Calculated properties

Within PBEsol, ScAlO3 (R3c, rhombohedral) (pressure: 4 GPa) is found to have a volume of 9.5 A^3/atom. Experimentally, ScAlO3 (Pnma) at ambient pressure has a volume of 9.30 Å³/atom (293 K, diffraction).
Within rev-vdW-DF2, HfTaNbC3 (P3m1, trigonal) (-1% strain applied along the [0001] axis) is found to have a volume of 11.4 A^3/atom.
ordered Ga1.5Al0.5O3 (Cm, monoclinic) was studied in PBEsol, where its volume equals 10.3 A^3/atom.
Within PBEsol, TaNbP2 (C2) is found to have a volume of 15.5 A^3/atom.
ordered Sn0.75Si0.25O2 (P2/m, monoclinic) (pressure: 20 GPa) was studied in PBEsol, where its volume equals 10.2 A^3/atom.
Within PBE, V3AsP (P4/m, tetragonal) is found to have a volume of 13.8 A^3/atom.
Within PBEsol, hcp La is found to have a volume of 34.7 A^3/atom. In experiments on La (Fm-3m), the volume is 37.03 Å³/atom (diffraction).
PbCdTe2 (R-3m, rhombohedral) (biaxial ε∥ = +0.5%, (11-20) plane) was studied in PBEsol, where its volume equals 30.0 A^3/atom.